Relaxed structures from a DFT study of 2H-MoSe2 (P63/mmc) with Os on 4.17% of the Mo sites (6.7×10²⁰ cm⁻³); bulk layered crystal, periodic array of neutral dopants, at the undoped r2SCAN+rVV10 lattice

They can include metastable forms, forms that only their symmetry keeps from distorting, and reference structures, such as a clean host or a free molecule. Many lattices were held, and may come from another functional.

A doped cell (23 Mo, 1 Os and 48 Se atoms, net moment 1.9 μB), relaxed in r2SCAN+rVV10 on the undoped crystal's lattice:
72
Lattice="9.916 -5.725 0 0 -11.45 0 0 0 -13.0926" pbc="T T T"
Se 3.313 -13.361 -11.49
Se 6.607 -13.356 -11.481
Se 4.964 -10.501 -11.49
Se 8.265 -10.488 -11.49
Se 3.309 -7.631 -11.481
Se 6.603 -7.636 -11.49
Se 1.651 -4.763 -11.49
Se 4.952 -4.776 -11.49
Se 0 -1.912 -11.481
Se 8.274 -16.215 -11.447
Se 1.642 -10.49 -11.447
Se 0 -7.646 -11.447
Mo 4.955 -12.402 -9.819
Mo 8.237 -12.374 -9.819
Os 0 -9.542 -9.819
Mo 3.345 -9.534 -9.819
Mo 6.611 -9.542 -9.819
Mo 4.961 -6.677 -9.819
Mo 8.25 -6.717 -9.819
Mo 1.679 -6.649 -9.819
Mo 0 -3.821 -9.819
Mo 3.305 -3.817 -9.819
Mo 6.571 -3.809 -9.819
Mo 1.666 -0.992 -9.819
Se 8.274 -16.215 -8.192
Se 6.607 -13.356 -8.158
Se 1.642 -10.49 -8.192
Se 0 -7.646 -8.192
Se 3.309 -7.631 -8.158
Se 0 -1.912 -8.158
Se 3.313 -13.361 -8.149
Se 4.964 -10.501 -8.149
Se 8.265 -10.488 -8.149
Se 6.603 -7.636 -8.149
Se 1.651 -4.763 -8.149
Se 4.952 -4.776 -8.149
Se 1.653 -12.403 -4.935
Se 4.958 -12.404 -4.933
Se 8.265 -12.405 -4.935
Se 0 -9.542 -4.934
Se 3.304 -9.542 -4.935
Se 6.611 -9.542 -4.932
Se 1.651 -6.68 -4.935
Se 4.958 -6.679 -4.933
Se 8.263 -6.678 -4.935
Se 0 -3.817 -4.933
Se 3.305 -3.817 -4.932
Se 6.612 -3.817 -4.935
Mo 6.612 -13.359 -3.273
Mo 1.652 -10.495 -3.273
Mo 4.957 -10.496 -3.273
Mo 8.264 -10.497 -3.273
Mo 0 -7.634 -3.273
Mo 3.304 -7.634 -3.273
Mo 6.611 -7.633 -3.273
Mo 1.652 -4.772 -3.273
Mo 4.959 -4.771 -3.273
Mo 8.264 -4.77 -3.273
Mo 0 -1.907 -3.273
Mo 3.305 -1.908 -3.273
Se 1.653 -12.403 -1.612
Se 4.958 -12.404 -1.613
Se 8.265 -12.405 -1.612
Se 0 -9.542 -1.613
Se 3.304 -9.542 -1.612
Se 6.611 -9.542 -1.614
Se 1.651 -6.68 -1.612
Se 4.958 -6.679 -1.613
Se 8.263 -6.678 -1.612
Se 0 -3.817 -1.613
Se 3.305 -3.817 -1.614
Se 6.612 -3.817 -1.612

A doped cell (23 Mo, 1 Os and 48 Se atoms), relaxed in r2SCAN+rVV10 on the undoped crystal's lattice:
72
Lattice="9.916 -5.725 0 0 -11.45 0 0 0 -13.0926" pbc="T T T"
Se 3.328 -13.366 -11.504
Se 6.619 -13.357 -11.474
Se 4.921 -10.497 -11.488
Se 8.237 -10.479 -11.474
Se 3.304 -7.632 -11.474
Se 6.595 -7.641 -11.505
Se 0.003 -7.517 -11.545
Se 1.687 -4.754 -11.474
Se 5.003 -4.772 -11.488
Se 0.004 -1.96 -11.499
Se 8.381 -16.221 -11.392
Se 1.542 -10.496 -11.391
Mo 6.637 -15.267 -9.82
Mo 4.95 -12.396 -9.821
Mo 8.288 -12.382 -9.819
Mo 3.286 -9.542 -9.82
Mo 6.565 -9.531 -9.821
Os 0.003 -9.237 -9.82
Mo 8.271 -6.806 -9.823
Mo 1.635 -6.657 -9.819
Mo 4.974 -6.672 -9.821
Mo 0.004 -3.828 -9.821
Mo 3.359 -3.807 -9.821
Mo 1.652 -1.081 -9.822
Se 8.381 -16.223 -8.25
Se 6.619 -13.357 -8.166
Se 1.542 -10.498 -8.25
Se 4.921 -10.497 -8.154
Se 8.237 -10.477 -8.167
Se 3.305 -7.632 -8.167
Se 1.686 -4.753 -8.167
Se 5.002 -4.772 -8.153
Se 3.327 -13.366 -8.138
Se 6.596 -7.64 -8.138
Se 0.004 -7.518 -8.094
Se 0.003 -1.959 -8.145
Se 6.613 -15.261 -4.937
Se 1.652 -12.396 -4.935
Se 4.958 -12.397 -4.934
Se 8.261 -12.396 -4.935
Se 0 -9.533 -4.935
Se 3.302 -9.536 -4.937
Se 6.609 -9.534 -4.934
Se 1.654 -6.671 -4.935
Se 4.958 -6.672 -4.934
Se 8.264 -6.671 -4.935
Se 0 -3.811 -4.935
Se 3.307 -3.809 -4.934
Mo 8.265 -16.212 -3.275
Mo 3.305 -13.351 -3.275
Mo 6.611 -13.353 -3.275
Mo 1.651 -10.487 -3.275
Mo 4.956 -10.489 -3.275
Mo 8.262 -10.488 -3.275
Mo 0 -7.625 -3.276
Mo 3.305 -7.628 -3.275
Mo 6.611 -7.626 -3.275
Mo 1.653 -4.763 -3.275
Mo 4.96 -4.764 -3.275
Mo 0 -1.902 -3.274
Se 6.613 -15.26 -1.613
Se 1.652 -12.396 -1.614
Se 4.959 -12.397 -1.615
Se 8.262 -12.396 -1.616
Se 0 -9.532 -1.614
Se 3.303 -9.535 -1.613
Se 6.609 -9.535 -1.615
Se 1.654 -6.671 -1.616
Se 4.957 -6.672 -1.615
Se 8.264 -6.671 -1.614
Se 0 -3.811 -1.615
Se 3.307 -3.81 -1.615
